{"formula": "W3N", "sg": "No. 182", "xc": "DFT-r2SCAN", "calculated band gap [eV]": 0.0}
{"formula": "3C-aluminium nitride", "case": "+1.5% biaxial strain in the (001) plane", "experiment": "unstrained AlN (zincblende, F-43m): band gap 5.4 eV (indirect)", "xc": "DFT-HSE06", "calculated band gap [eV]": 4.4}
{"formula": "HfTi2Pt4Sb4", "sg": "No. 121", "xc": "PBE0-1/3+SOC", "calculated band gap [eV]": 2.4}
{"formula": "CrGeSTe", "sg": "No. 166", "xc": "DFT-HSE06", "remark": "doubtful: it relaxed to a cell whose proportions differ from the given one's by over 8%", "calculated band gap [eV]": 0.3}
{"formula": "BaHfN2", "sg": "P4/nmm", "experiment": "band gap 2.17 eV (polycrystal, optical absorption edge)", "xc": "DFT-HSE06", "calculated band gap [eV]": 2.3}
{"formula": "MgZnO2", "sg": "No. 59", "experiment": "Mg0.5Zn0.5O (alloy): band gap 4.5 eV (film, metastable solid solution)", "xc": "MN12-SX", "calculated band gap [eV]": 4.3}
{"formula": "NOClF4", "sg": "I4cm", "case": "at 3 GPa", "xc": "vdW-DF2", "calculated band gap [eV]": 2.1}
{"formula": "Ga2O3", "sg": "R-3", "experiment": "Ga2O3 (C2/m): band gap 4.9 eV (direct)", "xc": "r2SCAN-L", "calculated band gap [eV]": 2.9}